According to r²SCAN+rVV10, BO3Sb (space group P212121) has an energy of formation of -1.97 eV per atom.
At the r²SCAN+rVV10 level, B2NbO6Tl (space group Pmn21) shows a density of 5.05 g/cm³, an energy above competing phases of 21 meV/atom and a cohesive energy of 6.38 eV/atom.
According to PBE, F6NaRb2Rh (space group Fm-3m) has a net moment of 0.00 μB per atom.
At the r²SCAN level, Na6O7Si2 (space group P-1) shows a density of 2.73 g/cm³, an energy above competing phases of 7 meV/atom and a cohesive energy of 4.76 eV/atom.
At the r²SCAN+U+rVV10 level, Cl5NRb2W2 (space group P4/mmm) shows an energy of formation of -1.03 eV per atom.
According to r²SCAN, CoO2 (space group R-3m) has a volume of 10.3 Å³ per atom. When CoO2 (Cm) is measured, the volume is 10.12 Å³/atom (diffraction).
According to r²SCAN, FeMn (space group P4/mmm) has a density of 7.05 g/cm³, a cohesive energy of 3.83 eV/atom and a states at Fermi level of 0.51 per eV per atom.
At the r²SCANh level, SrLaAlO4 (space group I4mm) shows a theoretical least direct gap of 4.58 eV and a density of 5.98 g/cm³. Experimentally, SrLaAlO4 (tetragonal, I4/mmm) has a density of 5.93 g/cm³.
At the r²SCAN level, CoO4Zn3 (space group P3m1) shows a theoretical band gap of 0.14 eV.
At the HSE06 level, rhombohedral Cl3CsGe shows a theoretical band gap of 2.81 eV.
At the r²SCAN level, BaCrCuTe3 (space group Cmcm) (remark: the magnetic order is undecided) shows a net moment of 0.51 μB per atom.
At the r²SCAN level, Cs2K2O7P2 (space group Cm) shows a density of 3.76 g/cm³ and a cohesive energy of 4.64 eV/atom.
According to r²SCAN+U, Ra2CoNbO6 (space group I4/mmm) has a theoretical band gap of 1.41 eV.
According to r²SCAN+U, Rb2NaMnCl6 (space group I4/m) has a density of 2.88 g/cm³ and an energy above competing phases of 12 meV/atom.
At the r²SCAN+U+rVV10 level, CrVTeBr3 (space group Ima2) shows an energy of formation of -0.78 eV per atom.
According to PBE+U, F5Nb2O7V2 (space group P1) (remark: the magnetic order is undecided) has a net moment of 0.06 μB per atom.
At the PBE level, Cr2PtGe (space group P4/mmm) shows a volume of 14.4 Å³ per atom.
According to r²SCAN, LiCuAl2 (space group Cmcm) (no spin) has a density of 3.30 g/cm³, a cohesive energy of 3.37 eV/atom and a states at Fermi level of 0.25 per eV per atom.
At the PBE level, A15 Nb3Pt shows a net moment of 0.00 μB per atom.
At the HSEsol level, BaPb2F6 (space group P3) shows a theoretical least direct gap of 5.29 eV, a theoretical band gap with spin-orbit coupling of 4.73 eV, a density of 7.67 g/cm³ and an energy above competing phases of 34 meV/atom.
According to r²SCAN, B2K3O12Ta3 (space group P-62m) has a density of 5.54 g/cm³, an energy above competing phases of -17 meV/atom and a cohesive energy of 6.51 eV/atom. Experiment gives B2K3O12Ta3 (P-62m) a density of 5.61 g/cm³ (single crystal, measured density).
At the r²SCAN+rVV10 level, As2Ba2Th (space group R-3m) shows a net moment of 0.00 μB per atom.
At the r²SCAN level, Mn4Al (space group P21/m) shows an energy of formation of -0.13 eV per atom.
According to r²SCAN+rVV10, scheelite-type KO4Re has a theoretical least direct gap of 4.53 eV.
At the PBE level, CoCrPt2 (space group P4/mmm) shows a largest atomic moment of 2.39 μB, a magnetisation of 0.00 T, a size of the spin polarisation at Fermi level of 0.0 % and a lead of parallel spins over the best other order of -150 meV per magnetic atom.
At the HSEsol level, AgKTe (space group P-6m2) shows a net moment of 0.00 μB per atom.
At the PBE0 level, Cr2FeLiO8 (space group P-4) shows a theoretical least direct gap of 4.68 eV and a density of 1.90 g/cm³.
At the PBEsol level, La2Li2O10Ti3 (space group I4/mmm) shows a net moment of 0.00 μB per atom.
According to HSE06, Bi2Li3Lu (space group P-3m1) has an energy of formation of -0.75 eV per atom.
At the r²SCAN level, CeN (space group Fm-3m) shows a density of 7.81 g/cm³, a cohesive energy of 6.08 eV/atom and a states at Fermi level of 0.884 per eV per atom. Measurements on it find a density of 7.89 g/cm³ (cubic, 298 K) and a cohesive energy of 293 kcal/mol (six-coordinate structure).
According to PBEsol, AsGeNaO5 (space group C2/c) has a theoretical band gap of 2.36 eV.
According to PBE, PrSn (space group Pm-3m) (remark: 4f levels left out) has a theoretical band gap of 0.00 eV.